Simulation summary

Crystal  Symmetry  System  Functional  Remark  Result  observed
CaTiNb2O8  I-4m2  -  MACE-MPA-0 (machine-learned potential)  -  volume 13.5 A^3/atom  -
In4GaSb2As3  Cm  -0.5% biaxial strain parallel to (100)  DFT (PBEsol)  -  energy relative to the unstrained structure 0.635 meV per atom; mean biaxial stress (tension positive) -0.521 GPa  -
Zn7Se6Te  R3m  -  WC  -  electron effective mass 0.09 m₀  -
W5Co  Cmmm  -  SevenNet-l3i5 (machine-learned potential)  -  heat of formation 0.10 eV atom⁻¹  -
Zr2PdMn3Al2  P3m1  ferromagnetic order  r2SCAN meta-GGA  -  heat of formation -0.33 eV atom⁻¹  -
HgTe  P6_3/mmc  under an applied pressure of 0.5 GPa  r2SCAN meta-GGA  doubtful: it relaxed to a cell whose proportions differ from the given one's by over 8%  N(E) within ~0.2 eV of E_F 0.404 states/eV per atom; Fermi-surface average of v_F 2.043 10⁵ m/s  -
AuGaOS  P2_1/c  -  HLE16  -  electron effective mass 0.82 m₀  -
Zr2SOH2Br2  Pm  +3.6% shear, axes [100] and [010]  MACE-MPA-0+D3(BJ) (machine-learned potential)  -  energy relative to the unstrained structure 4.465 meV per atom; shear stress 2.341 GPa  -
rhombohedral LaAlO3  R-3c  +3.6% shear strain between [1-100] and [11-20]  PBEsol+D3(BJ)  -  electron effective mass 0.65 m₀  -
MnFe2PdPt2  P4mm  -  r2SCAN meta-GGA  not the ground state  heat of formation -0.36 eV atom⁻¹  -
RbHg2AlTe4  I222  -  DFT (PBEsol)  -  heat of formation -0.42 eV atom⁻¹  -
Cd2HgTe3  P3m1  -  PET-OMAD-S (machine-learned potential)  -  Voigt–Reuss–Hill shear modulus 11.99 GPa; E_VRH 32.69 GPa; C11 59.96 GPa; C12 31.72 GPa; C13 27.81 GPa; C33 64.08 GPa  -
Nb2Pt2Se5Te3  P3m1  -  DFT-LDA  -  N(E) within ~0.4 eV of E_F 0.510 states/eV per atom  -
HfTe5  Cmcm  +1.5% uniaxial strain along [001]  r²SCAN+D3(BJ)  -  unit-cell edge length a 3.963 angstrom; cell length c 13.87 angstrom; crystal density 6.703 g/cm3; avg. NN distance r_NN 2.883 angstrom; shortest Te nearest-neighbour distance 2.756 angstrom; maximum distance from Te to its first-shell neighbors 3.640 angstrom  HfTe5 (Cmcm): a = 3.971, b = 14.499, c = 13.729 Å (295 K, powder diffraction, on the paper's own axes); unstrained HfTe5 (Cmcm): density = 6.806 g/cm³ (298 K, pycnometry)
Fr2PdF5  P4/mmm  +1% biaxial strain parallel to (001)  DFT (PBEsol)  -  calculated electronic band gap 0.00 eV  -
Mg2VO3  Immm  -  PBEsol+U  -  maximum local spin moment 2.461 μB  -